| Crystal | Symmetry | System | Theory | Remark | Result | experiment |
|---|---|---|---|---|---|---|
| Y₂GaHf₃N₃ | Cmcm, #63 | (130)-oriented surface | r²SCAN | - | surface energy 1.6 J/m2 | - |
| YPd₂Sn | Fm3̄m, #225 | - | r²SCAN | - | density 9.07 g/cm³; energy above competing phases 27 meV/atom; cohesive energy 4.78 eV/atom; states at Fermi level 0.46 per eV per atom | - |
| AlIrV₂O₈ | C2/m, #12 | - | r²SCAN+U | - | shear modulus 61 GPa; Young's modulus 165 GPa | - |
| Nb₁₂Sb₇Te₂₁ | R3m, #160 | - | r²SCAN | - | formation energy -0.5 eV/atom | - |
| BaFeO2 | P42/mmc | element: O, temperature: 1200, vacancies: 2 | PET-OMat corrected by r²SCAN+U, by classical dynamics | - | log10 of O's tracer diffusion coefficient (or its upper limit) at 1200 K with 2% of its sites empty, in dynamics under a potential corrected by DFT -5.68 cm²/s; log ionic conductivity of O (or its upper limit) at 1200 K with 2% of its sites empty -0.20 log₁₀ of S/cm; activation energy of O's diffusion with 2% of its sites empty, in dynamics under a potential corrected by DFT 0.85 eV | - |
| Sn₅Ge₃O₁₂ | R3̄, #148 | - | r²SCAN | - | calculated band gap 2.8 eV | - |
| Li₃PO₄ (lithium phosphate) | I4̄2m, #121 | face: (0 0 1) | r²SCAN | - | surface energy of the lowest termination of (001) 1.13 J/m² | - |
| CsPr3Ru4Ir4Sn2Si6 | P-4m2 | - | r²SCAN | - | bulk modulus 79 GPa | - |
| KMgAlH₆ | P3̄1c, #163 | - | r²SCANh | - | calculated least direct gap 4.24 eV; density 1.36 g/cm³; energy above competing phases 17 meV/atom | - |
| Rb₂Pd₃Se₄ | Fmmm, #69 | - | r²SCAN | - | volume 27 Å³/atom | - |
| LiCa₃AlAs₂Se₂ | P2/m, #10 | - | an optimally tuned hybrid (PBE-based, with a spin-orbit correction) | - | calculated excess of the least direct gap over the band gap, by the optimally tuned hybrid 0.00 eV | - |
| IrOs2O6 | Pbcn | neutral O vacancy, O-rich | r²SCAN | - | formation energy 3.5 eV | - |
| ScIn₂O₂ | R3̄m, #166 | - | r²SCAN | - | formation energy -2.0 eV/atom | - |
| NaCaSnSbO₆ | R3̄, #148 | - | r²SCAN | - | calculated least direct gap 3.64 eV | - |
| PtSnSi | F4̄3m, #216 | - | r²SCAN | - | net magnetic moment 0.0 μB/atom | - |
| Ru2VSi | Fm-3m | - | r²SCAN | - | bulk modulus 274 GPa | - |
| NaLi₄Mg₄Zn₅BeAl₅Te₂₀ | I4̄, #82 | - | derived from HSE06, and from the study of doping limits (r²SCAN, against HSE06's band edges) | - | span between the two doping limits 0.41 eV | - |
| LaLuS3 | Pnma | - | r²SCAN+rVV10 | - | formation energy -2.5 eV/atom | - |
| Li₂TaNbO₄ | P6̄m2, #187 | hydrogen in an interstitial position | r²SCAN, against HSE06's band edges | - | formation energy of interstitial H⁺ at the valence-band top 1.26 eV | - |
| Mg2HfO4 | P4122 | (110) surface | r²SCAN+rVV10 | - | surface energy 1.5 J/m2 | - |
| VF₅ (vanadium pentafluoride) | P4̄, #81 | - | r²SCAN+rVV10 | - | volume 30 Å³/atom | VF5 (Pnma): volume = 14.16 Å³/atom (diffraction) |
| Na2LuBiTe4 | R-3m | - | r²SCAN+rVV10 | - | volume 31 Å³/atom | - |
| RaSc₂Os | R3̄m, #166 | - | r²SCAN | - | calculated band gap 0.0 eV | - |
| Rb2Fe2SnSi5O16 | P1 | - | r²SCAN+U | - | density 3.25 g/cm³ | - |
| CuNi₄O₅ | C2/m, #12 | - | r²SCAN+U | - | bulk modulus 206 GPa | - |
| MgTi3N4 | Cmmm | - | r²SCAN | 100% if the elements aren't told apart | share of the equilibrium shape on its main form of face 66 % | - |
| Y2SiO5 | P21/c | (100) surface | r²SCAN | - | surface energy 0.8 J/m2 | - |
| Hg₁₀GeTcSe₄S₈ | P1, #1 | (010)-oriented surface | r²SCAN+rVV10 | perhaps lowered by a distortion | surface energy 0.3 J/m2 | - |
| β-tantalum | P4₂/mnm, #136 | (201)-oriented surface | r²SCAN | - | work function 4.0 eV | Ta (Im-3m): work function = 4.25 eV (thermionic) |
| Si₂O₃Te | P2₁, #4 | - | HSE06 | - | calculated least direct gap 4.00 eV; calculated band gap with spin-orbit coupling 3.94 eV | - |
| TlDy₁₅O₂₃(O₂) | P1, #1 | (113)-oriented surface | r²SCAN | - | surface energy 1.0 J/m2 | - |
| Mn₂Ir₃Pd₂ | I4/mmm, #139 | - | r²SCAN | - | shear modulus 113 GPa; Young's modulus 288 GPa | - |